{"compound": "monoclinic RbNa2Sc3Te6", "space_group": "Cm", "method": "DFT-PBEsol", "volume [Å³/atom]": 30}
{"compound": "tetragonal Ba2TaO4", "space_group": "I4/mmm", "system": "4 GPa", "method": "DFT (r2SCAN)", "volume [Å³/atom]": 16}
{"compound": "ZrPdZn2", "space_group": "Imm2", "method": "DFT (r2SCAN)", "volume [Å³/atom]": 16}
{"compound": "tetragonal AgZn2AlSe4", "space_group": "I-42m", "method": "r²SCAN+D3(BJ)", "volume [Å³/atom]": 23}
{"compound": "CrB-type CaSi", "space_group": "Cmcm", "system": "-1% uniaxial strain along [100]", "method": "hybrid DFT (HSE06)", "volume [Å³/atom]": 24, "measured": "unstrained CaSi (Cmcm): volume 24.22 Å³/atom (diffraction)"}
{"compound": "triclinic Ta3NbSb4O4", "space_group": "P1", "method": "WC", "volume [Å³/atom]": 18}
{"compound": "trigonal Sc2N", "space_group": "P-3m1", "method": "SevenNet-l3i5 (machine-learned potential)", "volume [Å³/atom]": 16}
{"compound": "rhombohedral Y3Sc2In2N7", "space_group": "R-3m", "method": "DFT-PBEsol", "volume [Å³/atom]": 13}
{"compound": "orthorhombic InBr", "space_group": "Cmcm", "method": "hybrid DFT (HSE06)", "volume [Å³/atom]": 34, "measured": "volume 32.67 Å³/atom (diffraction)"}
{"compound": "RhAu", "space_group": "Fddd", "method": "DFT-PBEsol", "volume [Å³/atom]": 15}
{"compound": "trigonal Sc2O2Se", "space_group": "P-3m1", "system": "-1% axial strain in the [0001] direction", "method": "hybrid DFT (HSE06)", "volume [Å³/atom]": 14}
{"compound": "trigonal LaInAlGe2", "space_group": "P3m1", "method": "DFT (r2SCAN)", "volume [Å³/atom]": 24}
{"compound": "AlSb", "space_group": "P42/mnm", "method": "SCAN+rVV10", "volume [Å³/atom]": 31, "measured": "AlSb (F-43m): volume 28.86 Å³/atom (diffraction)"}
{"compound": "HfSnO4", "space_group": "Cmmm", "system": "at 2.5 GPa", "method": "DFT (r2SCAN)", "volume [Å³/atom]": 12}
{"compound": "tetragonal HfZr2Ru3", "space_group": "P4/mmm", "method": "MS0", "volume [Å³/atom]": 17}
{"compound": "trigonal Nb2W2MoC5", "space_group": "P3m1", "method": "rSCAN", "volume [Å³/atom]": 11}
{"compound": "tetragonal CsAgH3", "space_group": "I4/mmm", "method": "DFT (r2SCAN)", "volume [Å³/atom]": 19}
{"compound": "orthorhombic CuPS", "space_group": "Pmn21", "method": "r²SCAN-L", "volume [Å³/atom]": 16}
{"compound": "hexagonal RuB", "space_group": "P63/mmc", "method": "CHGNet 0.3.0 (machine-learned potential)", "volume [Å³/atom]": 10}
{"compound": "monoclinic SnPt3O8", "space_group": "C2/m", "method": "WC", "volume [Å³/atom]": 11}
{"compound": "zinc-blende BeS", "system": "under biaxial strain of -0.5% in the (111) plane", "method": "DFT (r2SCAN)", "volume [Å³/atom]": 14}
{"compound": "MgZn2SeTe2", "space_group": "Imm2", "method": "DFT (r2SCAN)", "volume [Å³/atom]": 28}
{"compound": "rhombohedral ScCd3AlO6", "space_group": "R3m", "system": "12 GPa", "method": "r²SCANh", "volume [Å³/atom]": 12}
{"compound": "orthorhombic Ca2HgF6", "space_group": "Immm", "method": "r²SCAN+D3(BJ)-ATM", "volume [Å³/atom]": 14}